Simulation summary

When KSiAs (space group P63mc) is calculated with r2SCAN+rVV10, the G is 28 GPa and the elastic modulus is 69 GPa.
When AgCuP₂S₂ (space group P3₁) is calculated with r2SCAN, the calculated band gap E_g is 1.4 eV.
We ran r2SCAN on Pd₂Te (space group Pnma) and found that its cell volume per atom is 19 Å³ per atom.
When TiV₄WSi₂ (space group Pm) is calculated with r2SCAN, the cell volume per atom is 14 Å³ per atom.
We ran r2SCAN on Re₃CoOs (space group Pmma) (remark: the magnetic order is undecided) and found that its total magnetic moment per atom is 0.1 Bohr magnetons per atom.
When ZrBr₂ (zirconium(II) bromide) (space group P6₃/mmc) is calculated with HSE06+D3, the calculated minimum direct energy gap is 1.90 eV, the calculated band gap in the presence of spin-orbit coupling is 1.00 eV, the calculated density is 5.94 g/cm3 and the E_compound − E_competing phases is -88 meV per atom. In the lab, ZrBr2 (phase not stated) shows a density of 5 g/cm³.
When NbTcB₂ (space group Amm2) is calculated with r2SCAN, the calculated density is 8.36 g/cm3, the E_compound − E_competing phases is 51 meV per atom, the cohesive energy is 6.84 eV/atom and the DOS at E_F is 0.45 per eV per atom.
We ran Boltzmann equation in r2SCAN on half-Heusler ZrCoBi and found that its Wigner coherence term as a fraction of the total lattice thermal conductivity at room temperature (r2SCAN, Boltzmann transport) is 0.00 %, its lattice thermal conductivity anisotropy ratio κ_max/κ_min at room temperature (BTE, r2SCAN) is 1.00, its smallest principal value of the lattice thermal conductivity tensor at room temperature from the Boltzmann transport equation with r²SCAN is 17.20 W/m-K, its ⟨Γ/ω⟩ (phonon BTE, r2SCAN, 300 K) is 0.50 % and its directionally averaged lattice contribution to the thermal conductivity at room temperature (DFT, r2SCAN) is 17.2 W/m-K. Experiment gives it a thermal conductivity of 9 W/(m K) (polycrystal, 295 K, less the electrons' part).
We ran Boltzmann equation in r2SCAN on β-NaFeO2-type zinc germanium dinitride (temperature: 300) and found that its directionally averaged lattice contribution to the thermal conductivity at room temperature (DFT, r2SCAN) is 64.0 W/m-K, its smallest principal value of the lattice thermal conductivity tensor at room temperature from the Boltzmann transport equation with r²SCAN is 60.24 W/m-K, its lattice thermal conductivity anisotropy ratio κ_max/κ_min at room temperature (BTE, r2SCAN) is 1.11, its ⟨Γ/ω⟩ (phonon BTE, r2SCAN, 300 K) is 0.72 % and its Wigner coherence term as a fraction of the total lattice thermal conductivity at room temperature (r2SCAN, Boltzmann transport) is 0.33 %.
We ran r2SCAN on PdIr3O8 (space group Cmmm) and found that its calculated density is 10.49 g/cm3, its E_compound − E_competing phases is 6 meV per atom, its cohesive energy is 4.84 eV/atom and its DOS at E_F is 0.41 per eV per atom.
We ran the bands' velocities (r2SCAN, with PBEsol's spin-orbit correction) on TiTaTc₂ (space group Fm3̄m) (spin-orbit: if heavy) and found that its r2SCAN plasma energy including any spin-orbit correction is 6.25 eV.
We ran Meep, on r2SCAN on BaRe2O6 (space group Pbam) and found that its contrast of the reticle's dense line/space pattern is 99.9 % and its mask-induced best-focus difference between two pitches is 16.7 nm.
We ran B3LYP on Ga₂Ti₈GeO₂₁ (space group Imm2) (remark: without LO-TO splitting) and found that its highest Γ-point phonon frequency is 817 cm^-1.
When Sc₂ZrBC₃ (space group P4/mmm) is calculated with PBEsol, the formation energy from the elements is -0.7 eV/atom.
When LiSi5C5 (space group P3m1) is calculated with r2SCAN, the calculated minimum direct energy gap is 1.21 eV.
When ZnVO₃ (space group Cc) is calculated with r2SCAN, the formation energy from the elements is -2.2 eV/atom.